1. F6RbRhSr (P312): PBEsol (remark: without LO-TO splitting) maximum zone-center phonon frequency (no LO-TO splitting) 516 1/cm
2. KAgO (P4/nmm): mBJ electron band mass 0.54 m₀
3. B1 cadmium sulfide, (001) in-plane biaxial strain of +2%, no out-of-plane cell relaxation: SCAN+rVV10 calculated Eg (direct) 2.012 eV [measured: unstrained CdS (P63mc): band gap 2.42 eV]
4. Au2InSb (Pm), +1.5% strain applied along the [010] axis: HSE06 (remark: doubtful: it relaxed to a cell whose proportions differ from the given one's by over 8%) DOS near EF (about ±0.2 eV) 0.338 states/eV per atom, mean carrier speed at the Fermi energy 10.09 10⁵ m/s, E_strain 0.647 meV per atom, σ (uniaxial, tension positive) 0.574 GPa
5. PtSrZn (P6_3/mmc): HSE06 calculated band gap 0.00 eV
6. pseudocubic Si3P4 (P-43m), +0.75% biaxial strain in the (110) plane: r2SCAN volumetric mass density 2.610 g/cm3, nearest-neighbor distance averaged over all atoms 2.274 Å, minimum distance from Si to its nearest neighbors 2.273 Å, maximum first-shell Si–neighbour separation r_max 2.282 Å, perpendicular strain ε⊥ along the (110) normal -0.269 %
7. Ni2P2Sm (Fmmm), biaxial ε∥ = +2%, (001) plane: PBEsol+DMFT largest persistent d-electron local moment in the paramagnet 0.022 Bohr magnetons, maximum short-time (τ = 0) d-shell moment 0.973 Bohr magnetons, mass enhancement m*/m 1.159
8. barium antimonate (C2/m): r2SCAN volumetric mass density 5.451 g/cm3, nearest-neighbor distance averaged over all atoms 2.025 Å, cell parameter a 10.01 Å, unit-cell parameter b 4.032 Å, c lattice constant 7.980 Å, cell angle beta (conventional cell) 115.6 °
9. Pb3SSeTe (C2/m): HSE06 average distance from Te to its 6 nearest neighbors 3.194 Å, average distance from Se to its 6 nearest neighbors 3.122 Å
10. NbSi3CGe3 (Pmm2): PBEsol atomic volume 18.7 Å^3/atom
11. Cd2HgTe6Zn3 (P3m1): PBEsol harmonic mean of the directional hole effective masses 0.117 m₀, GH 17.79 GPa, aggregate Young's modulus Y (VRH) 47.14 GPa, elastic stiffness constant C11 71.08 GPa, elastic stiffness constant C12 31.68 GPa
12. Sr2CaGaN3 (P4/mmm): r2SCAN cell parameter a 3.752 Å, c lattice constant 9.154 Å, volumetric mass density 4.214 g/cm3, nearest-neighbor distance averaged over all atoms 2.161 Å, minimum distance from Sr to its nearest neighbors 2.395 Å, maximum first-shell Sr–neighbour separation r_max 2.686 Å
13. LaRhSi (P4/nmm), same cell size and shape as CaRhSi: PBEsol wavenumber of the lowest-lying optical phonon at the Brillouin zone centre (negative if imaginary) 93.18 1/cm
14. beryllium nitride (P6_3/mmc): PBEsol wavenumber of the lowest-lying optical phonon at the Brillouin zone centre (negative if imaginary) 240.7 1/cm, average electronic part of the relative permittivity 4.848, orientationally averaged refractive index in the long-wavelength limit 2.202, birefringence (ne − no) 0.208
15. ZrRhBi (F-43m), -1% biaxial strain in the (001) plane: optB88-vdW E_strain 2.887 meV per atom, average of the two in-plane principal stresses (tension taken as positive) -2.072 GPa
16. PdSiSn2Sr (I4mm): PBEsol calculated band gap 0.00 eV
17. K2RbOBr (P4/mmm): GAM calculated band gap 0.44 eV
18. Al2INaS3 (Cm), (001) in-plane biaxial strain of -2.25%, no out-of-plane cell relaxation: PBEsol (remark: without LO-TO splitting) maximum zone-center phonon frequency (no LO-TO splitting) 493 1/cm
19. Ag5Sr (F-43m), pressure: 0.5 GPa: HSE06 wavenumber of the lowest-lying optical phonon at the Brillouin zone centre (negative if imaginary) 49.96 1/cm
20. Li2PbGeTe3Se (Cm): PBEsol harmonic mean of the directional hole effective masses 0.418 m₀, GH 10.88 GPa, aggregate Young's modulus Y (VRH) 27.71 GPa, ω_max(Γ) of the simulation cell 339.5 1/cm, ν (Hill average) 0.274, polycrystalline longitudinal sound velocity 2.481 km/s
21. V2CuS4 (Imm2): r2SCAN+D3(BJ)-ATM DOS near EF (about ±0.2 eV) 0.665 states/eV per atom
22. ordered PtGeTe0.5S0.5 (P2_1), pressure: 20 GPa: PBE0-1/3+SOC calculated Eg (direct) 2.367 eV
23. BiGaInO6Sb (R3), pressure: 2 GPa: HSE06 calculated Eg (direct) 4.364 eV
24. AgBr6Na2Tl (R3): r2SCAN atomic volume 29.6 Å^3/atom
25. MnS (Cmc21): PBEsol+U calculated band gap 2.61 eV
26. cubic cesium silver antimony bromide: AM05 (remark: doubtful: it includes the strain energy of another functional's geometry) ΔEf -1.12 eV atom⁻¹
27. Na3O8V (I-42m): DD-RSH-CAM calculated band gap 5.93 eV
28. Zn2SSe (R3m): BEEF-vdW atomic volume 22.3 Å^3/atom
29. N5Ta2TiV2 (P3m1): PBEsol+DMFT calculated band gap 0.00 eV
30. hexagonal magnesium diboride: LDA product of resistivity and electron mean free path along the c direction 10.28 10⁻¹⁶ Ω m²
31. ordered In0.5Al1.5NAs (P3m1), biaxial ε∥ = -0.5%, (11-20) plane: PBEsol (remark: doubtful) λe-ph 0.167, electron mean free path (EMFP) at 300 K 21.06 nm
32. AgGa2AsSe2 (I-4m2): PBEsol ΔEf -0.36 eV atom⁻¹